DFT results

Fe2PdS6 (space group P21/c) by r2SCAN+rVV10 -> formation energy per atom -0.42 eV atom⁻¹
GaNaCl2 (space group Cmcm, orthorhombic) by HSE -> calculated minimum direct band gap 2.54 eV
Al2La2BaSi2 (space group Immm, orthorhombic) by r²SCAN -> formation energy per atom -0.56 eV atom⁻¹
OsSrO5 (space group P2_12_12_1, orthorhombic) by HSE -> calculated band gap Eg 2.91 eV
AlSrBaGe (space group P3m1, trigonal), (0001) slab by r2SCAN+rVV10 -> surface energy γ 0.34 J/m²
GaPt2Li (space group Fm-3m, cubic), (110) slab by GGA-PBE -> vacuum work function 4.48 eV
Si:Ga (N_Ga = 10^19 cm⁻³, T_growth = 1000 °C) by VASP (PBEsol with hybrid band edges) -> log10 of the hole concentration in cm⁻³ 19.00, log₁₀(compensating charge density/cm⁻³) 13.07, log₁₀(solubility/cm⁻³) 19.69, thermodynamic supersaturation -0.308 eV
LaSiI (space group P-3m1, trigonal) by vdW-DF3-opt2 -> formation energy per atom -1.15 eV atom⁻¹
Cs8Nb2O9 (space group P-1) by r²SCAN -> formation energy per atom -2.16 eV atom⁻¹
NV⁻ center in 3C-SiC with C at the cap site under (+0.3, +0.3, +2)% strain by VASP (PBE, k-mesh) -> ZPL energy 0.9267 eV, Stark difference dipole along z 0.547 D
Si: the Si(001) surface with 1 C, 2 O and 3 H added, structure ae08a0 by our DFT code (PBEsol) -> energy referenced to the starting point 0.37 eV
RhLiSb (space group P4/nmm, tetragonal), (001) slab by r2SCAN+rVV10 -> surface energy γ 0.47 J/m²
SnSe, doped with 10^19.45 cm⁻³ Na, grown at 700 °C with anion share 1 by VASP (PBEsol with hybrid band edges) -> log10 of the hole concentration in cm⁻³ 19.83, log₁₀(compensating charge density/cm⁻³) 16.03, log₁₀(solubility/cm⁻³) 20.44, thermodynamic supersaturation -0.359 eV
CoRhO4H2 (space group Cm, monoclinic) by HSE -> calculated band gap Eg 1.88 eV
PtPdBa2 (space group Fm-3m, cubic) by GGA-PBE -> average volume per atom 28.9 A^3/atom
lithium metaphosphate (space group Ama2, orthorhombic) by r2SCAN+rVV10 -> average volume per atom 13.7 A^3/atom; vs lab value: LiPO3 (P21/c): volume = 11.91 Å³/atom (diffraction)
TaTi2AgS6 (space group R-3, rhombohedral), (2-1-16) slab by r2SCAN+rVV10 -> vacuum work function 5.02 eV
tin dioxide (space group C2/m, monoclinic) by r²SCAN -> formation energy per atom -1.80 eV atom⁻¹; vs lab value: SnO2 (tetragonal, P42/mnm): formation enthalpy = -581 kJ/mol (293 K)
InNiLa2 (space group Cmcm, orthorhombic) by r²SCAN (remark: the magnetic order is undecided) -> site magnetic moment (max.) 0.33 μB, magnetization 0.08 T, absolute DOS spin polarization at EF 16 %, FM stabilisation energy against the most favourable competing order 2 meV per magnetic atom
K2Zn2Be2Si3O11 (space group Imma) by HSE -> calculated minimum direct band gap 5.53 eV
cadmium hexafluorozirconate (space group R-3, rhombohedral) by r²SCAN -> formation energy per atom -3.45 eV atom⁻¹
K6Zn2O5 (space group P42/mnm) by r²SCAN -> average volume per atom 19.9 A^3/atom
Ir2BaB3 (space group P6/mmm, hexagonal) by a learned potential, on a structure that the potential relaxed and DFT didn't -> MLIP-relaxed volume (no DFT relaxation) 13.95 A^3/atom, MLIP formation energy (MLIP-relaxed structure, no DFT relaxation) 0.173 eV atom⁻¹, ML-potential decomposition energy (negative if stable, structure relaxed by the potential and not by DFT) 641 meV/atom
La3Rh4As4 (space group Pmmm), (001) surface by RPBE -> H adsorption energy (RPBE) -0.07 eV, RPBE adsorption energy of CH3 0.68 eV, E_ads(H) − E_ads(CH3) (RPBE) -0.75 eV